1. ordered Cs0.25Rb0.25K0.5CaSb [I4mm]: PET-OMat-S (machine-learned potential) bulk modulus B 18 GPa
2. Ga3Zn3Hf [R-3m]: SevenNet-0 (machine-learned potential) bulk modulus B 75 GPa
3. ZrGeO4 [I41/amd]: SevenNet-l3i5+D3(BJ) (machine-learned potential) bulk modulus B 200 GPa; vs lab value: ZrGeO4 (I41/a): bulk modulus 238 GPa (high-pressure angle-dispersive powder X-ray diffraction)
4. Al3CuTi2 [P63/mmc]: EAM (force field) (remark: doubtful: it relaxed to a cell whose proportions differ from the given one's by over 8%) bulk modulus B 71 GPa
5. ScZrS [P4/nmm]: MACE-MPA-0 (machine-learned potential) bulk modulus B 86 GPa
6. MoTi2Ge2 [P4/mbm]: SevenNet-0 (machine-learned potential) bulk modulus B 150 GPa
7. In4ZnP4S [R3m]: PET-OMAD-S (machine-learned potential) bulk modulus B 64 GPa
8. CuNi6Fe5 [Cmmm]: SevenNet-l3i5 (machine-learned potential) bulk modulus B 214 GPa
9. Pt3PdLa4Ge4N4 [I-42m]: PET-OMat-S (machine-learned potential) bulk modulus B 123 GPa
10. Nb2WMo8 [C2/m]: MACE-MPA-0 (machine-learned potential) bulk modulus B 300 GPa
11. Ru3Ti2Sc [P4/mmm]: PET-MAD-S 1.6 (machine-learned potential) bulk modulus B 161 GPa
12. ordered Cs0.5Rb0.5CuF3 [I422]: DFT-r2SCAN bulk modulus B 39 GPa
13. ordered Ta0.8Nb0.2 [I4/m]: PET-OMat-S (machine-learned potential) bulk modulus B 184 GPa
14. Ca2GeS4 [Fddd]: PET-OMat-S (machine-learned potential) bulk modulus B 44 GPa
15. ordered Rb2Se0.5Te0.5 [R-3m]: PET-MAD-S 1.6 (machine-learned potential) bulk modulus B 13 GPa
16. ordered W0.25Mo0.75P1.5Sb0.25As0.25 [Cm]: PET-OMAD-S (machine-learned potential) bulk modulus B 168 GPa
17. ordered Cs0.5Rb0.5ZnP [P-3m1]: DFT-PBEsol bulk modulus B 39 GPa
18. PtCo3Sc2 [R-3m]: DFT-PBEsol bulk modulus B 168 GPa
19. AlGa2N2As [Imm2]: DFT-PBEsol bulk modulus B 129 GPa
20. PbMg2SiP4 [I-4]: DFT-HSE06 bulk modulus B 67 GPa
21. Al7NiTi4 [Immm]: DFT-PBEsol bulk modulus B 123 GPa
22. Ca2Ba2P2O [I4/mmm]: DFT-HSE06 bulk modulus B 54 GPa
23. Ru4Mn2Mo5Ta [I4mm]: MACE-MPA-0 (machine-learned potential) bulk modulus B 214 GPa
24. CrTiN [P4/nmm]: PET-OMat-S (machine-learned potential) bulk modulus B 237 GPa